Computed values

K4HgAs2 (#166) by DFT (PBE) → theoretical energy gap 0.7 eV
W3SnS5Se3 (#156) by PBE+D3(BJ) → unit-cell parameter a 3.262 angstrom, unit-cell edge length c 25.18 angstrom, theoretical density 7.636 g/cm^3, average nearest-neighbor distance 2.502 angstrom, smallest first-neighbour distance of tungsten 2.431 angstrom, largest W–ligand distance in the first coordination shell 2.531 angstrom
2H-WSe2, +1% biaxial strain in the (0001) plane by PBE+D3(BJ) → reciprocal of the direction-averaged inverse hole effective mass 0.783 m₀, energy relative to the unstrained structure 2.738 meV per atom, average in-plane stress (tensile positive) 2.244 GPa; vs measured: WSe2 (monolayer, P63/mmc): hole mass 0.45 m_e (monolayer, temperature dependence of Shubnikov-de Haas oscillation amplitude)
Ni2Ge (#194), on the lattice of Ni2Si by DFT (PBEsol) → density of states N(E) averaged over approximately E_F ± 0.2 eV 0.547 states/eV per atom, largest atomic spin magnetic moment 0.000 μ_B
KLaHf2O6 (Amm2) by SevenNet-l3i5 (machine-learned potential) (remark: without LO-TO splitting) → ω_max(Γ) 741 cm^-1
ReMoS4, sheet by DFT (PBE) → conduction-band effective mass 1.25 m₀
LaYO3 (P3m1) by AM05 → V/N 15 Å^3/atom
K2CdZnAs2 (#187) by r2SCAN0 → theoretical energy gap 1.3 eV